Mn6GaGe (P4/mmm); HSEsol (remark: doubtful); volume: 15.6 Å³/atom
VIr3Ga2 (P4/mmm), P = 5 GPa; DFT-PBEsol (remark: doubtful); elastic constant C11: 502.2 GPa
K3AsP2 (C2/c); PET-MAD-S 1.6 (machine-learned potential); volume: 33.1 Å³/atom
Hf2NbS5Te (Cm), -1.5% axial strain in the [100] direction; HSE06+D3(BJ); calculated band gap: 0.00 eV
CoCuSb (F-43m); PET-OMat-S (machine-learned potential) (remark: without LO-TO splitting); highest zone-center phonon frequency: 219 cm-1
Y3InS6 (Cmc21), -1.5% uniaxial strain along [100]; BLYP; calculated smallest direct gap: 2.117 eV
Pt4Cu3AgAs8 (P-3m1); DFT-PBEsol; volume: 17.3 Å³/atom
C8H8N2S2 (C2/c), P = 3 GPa; HSE06+D3; calculated band gap: 1.76 eV
C6H3F3 (C2/c), P = 1.5 GPa; HSE06+D3(BJ) (remark: doubtful); hole mass (harmonic mean over directions): 3.421 m_e
CeN (Fm-3m), +1% biaxial strain in the (111) plane; DFT-r2SCAN; volume: 16.2 Å³/atom; vs lab value: unstrained CeN (Fm-3m): volume = 15.73 Å³/atom (diffraction)
Sc6PtTe2 (P-62m); SCAN+rVV10; density of states within about 0.2 eV of the Fermi level: 1.153 states/eV per atom
IrPt5Cu4 (P4/mmm); LDA (VWN); density of states within about 0.2 eV of the Fermi level: 1.073 states/eV per atom
ZrWCoSi2 (I-4m2), ε_biax = +3% in the (001) plane, all other strains zero; rMS-RPBEl; net magnetic moment: 0.37 μB/atom
Ca2Ag2ZrSe4S (Cm); BLYP; hole mass (harmonic mean over directions): 0.467 m_e
CaMnSb2 (P4/nmm), +1.5% (001) biaxial strain; Hartree-Fock; net magnetic moment: 0.00 μB/atom
ScAu6Bi (P4/mmm); DFT-r2SCAN; formation energy: -0.24 eV/atom
RhPdNi2Ge2 (P4mm), -0.75% uniaxial strain along [100]; OFR2; density of states within about 0.2 eV of the Fermi level: 0.399 states/eV per atom
Pb4Cd2Se5Te (P-3m1); vdW-DF3-opt2; formation energy: -0.51 eV/atom
Y4AuAsSe2 (P2/m); DFT-r2SCAN; volume: 24.7 Å³/atom
MgScS2 (R-3m); DFT-PBEsol; formation energy: -1.68 eV/atom
VCu3 (P63/mmc); LDA (VWN) (remark: not the ground state); density of states within about 0.2 eV of the Fermi level: 0.951 states/eV per atom; spin polarisation near the Fermi level: 2.23 %; largest spin moment on one atom: 1.154 μB
Hf4ZrS9Te (P3m1); rev-vdW-DF2; formation energy: -1.63 eV/atom
C10H10O4Se2 (P-1); r2SCAN+D3(BJ); formation energy: -0.35 eV/atom
BeAg2SiTe4 (I-42m); DFT-r2SCAN; hole mass (harmonic mean over directions): 0.210 m_e